Calculated properties

When triclinic In$_6$N$_2$P$_2$SbAs in P1, triclinic is calculated with hybrid DFT (HSE06), the V/N is 23.4 Å3/atom.

We ran DFT (r2SCAN) on tetragonal Pb$_3$In$_2$O$_5$Se in P4/mmm, tetragonal and found that its calculated bandgap energy is 0.45 eV.

When NiSn in P63/mmc is calculated with PBEsol+DMFT, the maximum PM-phase persistent d-shell moment is 0.049 Bohr magnetons, the maximum instantaneous local moment of a d shell is 0.970 Bohr magnetons and the ratio of the quasiparticle effective mass to the band mass is 1.203.

When orthorhombic La$_2$TaNb$_3$Au$_4$ in C222, orthorhombic (on the lattice of La2TaNb3Ir4) is calculated with BLYP, the calculated bandgap energy is 0.00 eV.

When CoSb2-type IrN$_2$ (+1.5% uniaxial strain along [100]) is calculated with DFT (LDA) (remark: without LO-TO splitting), the highest-frequency Γ mode without LO–TO splitting is 892 cm⁻¹.

When orthorhombic Ti$_3$MoN$_2$ in Imm2, orthorhombic is calculated with hybrid DFT (HSE06) (remark: doubtful: it includes the strain energy of another functional's geometry), the enthalpy of formation is -1.12 eV/atom.

We ran SevenNet-l3i5 (machine-learned potential) on K2PbF2Cl2 in I4/mmm (remark: without LO-TO splitting) and found that its highest-frequency Γ mode without LO–TO splitting is 194 cm⁻¹.

When orthorhombic ZnAs (at 8 GPa) is calculated with DFT (r2SCAN), the V/N is 17.8 Å3/atom. Measurements on ZnAs (Pbca) at ambient pressure find a volume of 19.49 Å³/atom (300 K, diffraction).

We ran vdW-DF2 on tetragonal CsRb$_3$Ca$_4$As$_2$Sb$_2$ in I4mm, tetragonal and found that its V/N is 40.6 Å3/atom.

We ran mBEEF on MgYScNi2 in I-4m2 (on the lattice of MgYScPt2) and found that its DOS near E$_F$ (about ±0.2 eV) is 0.852 states/eV per atom.

We ran BEEF-vdW on trigonal Zr$_2$TaSe$_4$Te$_2$ in P3m1, trigonal and found that its V/N is 27.8 Å3/atom.

When cubic KLiGeCl$_6$ in F$\bar{4}$3m, cubic is calculated with vdW-DF (remark: without LO-TO splitting), the highest-frequency Γ mode without LO–TO splitting is 291 cm⁻¹.

We ran DFT (LDA) on CdSn3Se4 in Pm-3m and found that its V/N is 24.4 Å3/atom.

We ran DFT (r2SCAN) on orthorhombic TaZr$_2$TiN$_4$ in Pmm2, orthorhombic and found that its DOS near E$_F$ (about ±0.2 eV) is 0.362 states/eV per atom.

We ran DFT (PBEsol) on WMnNiAl in F-43m and found that its B$_0$ is 242 GPa.

When Sn2Pb2S3Se in Cm is calculated with hybrid DFT (HSE06), the average electron effective mass is 0.15 m_0.

We ran hybrid DFT (HSE06) on tetragonal ZnIn$_2$ZrN$_4$ in I$\bar{4}$, tetragonal (on the lattice of ZnSc2ZrN4) and found that its lowest ω$_{opt}$(Γ) (< 0 if imaginary) is 135.1 cm⁻¹.

When Mn2CoIn in P4mm is calculated with mTASK, the net magnetic moment μ is 2.50 μB per atom. Experiment gives Mn2CoIn (F-43m) a saturation moment per atom of 0.475 μB (polycrystal, 5 K, SQUID).

We ran HISS+SOC on β-RbCuC$_2$ (remark: without LO-TO splitting) and found that its highest-frequency Γ mode without LO–TO splitting is 2093 cm⁻¹. In the lab, RbCuC2 (P42/mmc) shows a highest zone-centre phonon of 1949 cm⁻¹ (powder, FT-Raman).

When tetragonal Li$_2$O in P4$_2$/mnm, tetragonal (+2% biaxial strain in the (001) plane) is calculated with WC, the strain energy is 2.939 meV atom⁻¹ and the average in-plane stress (σ$_{xx}$ + σ$_{yy}$)/2 (tensile > 0) is 2.477 GPa.

We ran rigid-ion Morse (force field) on orthorhombic ZrGeO$_4$ in Cmmm, orthorhombic (remark: without LO-TO splitting) and found that its highest-frequency Γ mode without LO–TO splitting is 956 cm⁻¹. Experiment gives ZrGeO4 (I41/a) a highest zone-centre phonon of 802 cm⁻¹ (powder, Raman spectroscopy).

We ran DFT (PBEsol) on tetragonal LaO$_2$ in I4/mmm, tetragonal and found that its enthalpy of formation is -2.48 eV/atom.

When cubic Sr$_2$Sn in Fm$\bar{3}$m, cubic is calculated with hybrid DFT (HSE06), the calculated bandgap energy is 0.92 eV.

When tetragonal Ba$_2$ZrSnO$_6$ in I4/m, tetragonal is calculated with DFT (PBEsol) (remark: without LO-TO splitting), the highest-frequency Γ mode without LO–TO splitting is 770 cm⁻¹.

When tetragonal Ag$_2$BiGaTe$_4$ in I$\bar{4}$, tetragonal is calculated with DFT (PBEsol) (remark: doubtful), the direction-averaged optical dielectric constant is 13.08 and the n$_∞$ (orientational average) is 3.616.

When orthorhombic Mn$_3$Ga$_2$Al in Cmmm, orthorhombic is calculated with PBEsol+DMFT, the maximum PM-phase persistent d-shell moment is 2.727 Bohr magnetons and the maximum instantaneous local moment of a d shell is 3.090 Bohr magnetons.

When monoclinic Sr$_2$Ca$_2$Mg$_2$Sb$_2$AsP in Cm, monoclinic is calculated with HISS, the V/N is 28.7 Å3/atom.

We ran hybrid DFT (HSE06) on rhombohedral RbCrS$_2$ in R3m, rhombohedral and found that its maximum spin magnetic moment on a single atom is 3.053 Bohr magnetons.

We ran DFT (PBEsol) on tetragonal WMoSn in I4/mmm, tetragonal (+1% biaxial strain in the (001) plane) and found that its lowest ω$_{opt}$(Γ) (< 0 if imaginary) is 61.49 cm⁻¹.

When Co2Zn2Ge in P-3m1 (-1.6% uniaxial strain along [11-20]) is calculated with DFT (r2SCAN), the lowest ω$_{opt}$(Γ) (< 0 if imaginary) is 116.6 cm⁻¹.

When tetragonal TaPd$_2$Ni in P4/mmm, tetragonal (-2.4% biaxial strain in the (001) plane) is calculated with DFT (PBEsol) (remark: without LO-TO splitting), the highest-frequency Γ mode without LO–TO splitting is 252 cm⁻¹.

When hexagonal Ti$_2$InC in P6$_3$/mmc, hexagonal (+3.6% biaxial strain in the (10-10) plane, other dimensions held) is calculated with rMS-RPBEl, the calculated bandgap energy is 0.00 eV. In the lab, unstrained Ti2InC (P63/mmc) shows a band gap of 0 eV (a metal, no gap).